First-principles data

According to r2SCAN meta-GGA, AlO(OH) (Cmc21) has a r2SCAN gap without the coupling of 6.24 eV.

At the r2SCAN meta-GGA level, trigonal Hf6In2N (P-3m1, no. 164) shows a nearest neighbours (Hf–N) of 2.24 Å and a nearest neighbours (Hf–In) of 3.14 Å.

According to r2SCAN meta-GGA, tetragonal SrRhPd2B (P4/mmm, no. 123) has a quadrupole coupling size (B) of 0.373 MHz and a highest NQR line (B) of 0.186 MHz.

As measured, LiGaS2 (Pna21) has a band gap of 4.15 eV (orthorhombic Pna21, single crystal, optical absorption). At the HSE06 hybrid DFT level, β-NaFeO2-type lithium thiogallate shows a calculated band gap of 4.2 eV.

At the r²SCAN+rVV10 level, tetragonal La2AsTe (P4/mmm, no. 123) shows a resistivity times mean free path along worst axis of 22.8 ×10⁻¹⁶ Ω m².

According to r2SCAN meta-GGA, orthorhombic Sr3Pd4Al4 (Immm, no. 71) has an interband ε2 (3 eV) of 8.3 and an interband ε2 (5 eV) of 4.1.

At the r2SCAN meta-GGA level, Sr2CaLaIr (P4/mmm) shows an interband ε2 (3 eV) of 7.9 and an interband ε2 (5 eV) of 3.0.

At the r2SCAN meta-GGA level, Pt5CuZn6 (Cmmm) shows a unscreened plasma energy of free electrons of 6.87 eV, a least unscreened plasma energy over polarisations of 6.03 eV, a lowest plasmon of 14.84 eV, a plasmonic quality −ε1/ε2 at 633 nm of 0.62, a sunlight absorbed by an opaque piece of 32 % and a daylight through a 10 nm film of 34 %.

At the HSE06 hybrid DFT level, rhombohedral Co2MnFe3(PO4)6 (R3, no. 146) shows a calculated band gap of 1.6 eV.

According to r²SCAN + SOC, C20H12Cd3N2O12 (P-1) has a valence spin splitting of 0.00 meV, a valence spin splitting coefficient α of 0.00 eV Å, a conduction spin splitting of 0.00 meV and a conduction spin splitting coefficient α of 0.00 eV Å.

According to r2SCAN meta-GGA, cubic AlCr5S8 (F-43m, no. 216) has a magnetisation of 0.78 T.

According to r²SCAN+rVV10, orthorhombic Cs2LiSrCl5 (Cmc21, no. 36) has a distance to the next valence band of 0.00 eV.

According to r²SCAN+rVV10, C12H13NO3S (P21) has a mean Bader basin volume (C) of 9.3 Å³, a mean Bader basin volume (H) of 6.5 Å³, a mean Bader basin volume (O) of 16.9 Å³, a mean Bader basin volume (N) of 13.7 Å³ and a mean Bader basin volume (S) of 26.5 Å³.

At the r²SCAN+rVV10 level, Cs2Ni3Te4 (Fmmm) shows an energy of formation of -0.6 eV per atom.

At the r2SCAN meta-GGA level, HfZr5Al2 (Pbam) shows a shear modulus of 61.2 GPa, a Young's modulus of 153 GPa, a Poisson ratio of 0.25, a density of 6.86 g/cm³, a hydrostatic bulk modulus of 104 GPa and a universal anisotropy index of 0.61.

At the r2SCAN meta-GGA level, PtAu3 (C2/m) shows a calculated band gap with spin-orbit coupling of 0.00 eV.